| Formula | Space group | System | expt. | Functional | Remark | Result |
|---|---|---|---|---|---|---|
| AlH3 | R-3c | -2.25% biaxial strain in (10-10), no Poisson relaxation | - | PET-OMAD-S (machine-learned potential) | - | energy relative to the unstrained structure 2.845 meV/atom; average in-plane stress (tensile positive) -2.784 GPa |
| hexagonal La2O3 | - | pressure: 3 GPa | La2O3 (Ia-3) at ambient pressure: volume 18.62 Å³/atom (diffraction) | DFT-PBE | - | volume 16.2 Å3/atom |
| SiGe9 | Imm2 | - | - | DFT-PBE | - | volume 23.6 Å3/atom |
| Rb3K3Ag2O2 | Pmmm | - | - | DFT-r2SCAN | doubtful: it includes the strain energy of another functional's geometry | energy relative to the P-4m2 ordering -2.154 meV/atom |
| Ti3Hf2C2N3 | I4/mmm | +2.4% biaxial strain parallel to (001) | - | DFT-PBE | - | (001) out-of-plane strain -0.921 % |
| rock-salt SiC | Fm-3m | - | - | DFT-PBEsol | - | density of states N(E) averaged over approximately EF ± 0.2 eV 0.146 states/eV per atom; energy relative to the P63mc phase 661.4 meV/atom |
| NaLaAg10 | P6/mmm | - | - | PET-OMat-S (machine-learned potential) | - | volume 21.5 Å3/atom |
| LaOH | Fddd | pressure: 9 GPa | - | DFT-HSE06 | - | calculated minimum direct band gap 3.170 eV |
| Zn5S2Se3 | I-4m2 | - | - | PET-OMat-S (machine-learned potential) | - | formation energy per atom -0.75 eV atom⁻¹ |
| HgBr2 | P42/nmc | - | HgBr2 (Cmc21): optical gap 3.6 eV (from a Tauc plot, at an unstated temperature, by diffuse reflectance) | HSE06@PBE | - | calculated band gap Eg 2.39 eV |
| W3ReTe8 | P-6m2 | pressure: 1.5 GPa | - | DFT-PBEsol | - | calculated band gap Eg 0.00 eV |
| HfWO5 | I4mm | - | - | DFT-PBEsol | - | unit-cell edge length a 5.279 Å; c-axis length 9.633 Å; volumetric mass density 5.472 g/cm³; ⟨dNN⟩ 1.867 Å |
| Mo3NbS4Se4 | P3m1 | - | - | GFN1-xTB (tight binding) | doubtful: it relaxed to a cell whose proportions differ from the given one's by over 8% | volume 18.3 Å3/atom |
| Al2BN3 | P3m1 | pressure: 2 GPa | - | DFT-r2SCAN | - | direction-averaged hole mass mh (harmonic mean) 0.802 m_0 |
| Bi2Te2S | - | two-dimensional (2D) nanosheet | - | PET-OMat-S (machine-learned potential) | - | min. optical phonon freq. at Γ (imag. as negative) 34.39 1/cm |
| WMo | R-3m | pressure: 3 GPa | - | DFT-PBEsol | - | volumetric change -1.076 % |
| TaPtS4 | - | two-dimensional (2D) nanosheet, +1.5% in-plane biaxial strain | - | DFT-PBE | - | electron work function 5.26 eV |
| HfVSe4 | Cmmm | uniaxially strained by +3% along [100] | - | DFT-r2SCAN | - | calculated band gap Eg 0.00 eV |
| Ni4GeSi | Pmmn | uniaxial ε_[010] = +1.6%, ε⊥ = 0 | - | MACE-MPA-0 (machine-learned potential) | - | energy relative to the unstrained structure 2.593 meV/atom; uniaxial stress (tension positive) 4.419 GPa |
| h-BN | - | uniaxially strained by +1.2% along [1-100] | unstrained BN (h-BN, P63/mmc): band gap 6.1 eV | GW (G0W0@PBE) | - | calculated band gap Eg 5.01 eV |
| RuS2 | P42/mnm | - | - | WC+SOC | - | density of states N(E) averaged over approximately EF ± 0.2 eV 0.367 states/eV per atom |
| rhombohedral Al4C3 | - | - | highest zone-centre phonon 864.4 cm⁻¹ (powder, Raman) | DFT-PBEsol | without LO-TO splitting | highest optical phonon frequency at Γ 857 1/cm |
| LaLi2GaO4 | C2/m | pressure: 10 GPa | - | HSE06@PBE | - | calculated band gap Eg 4.19 eV |
| rock-salt GeC | Fm-3m | - | - | GFN1-xTB (tight binding) | - | bulk modulus B 164 GPa |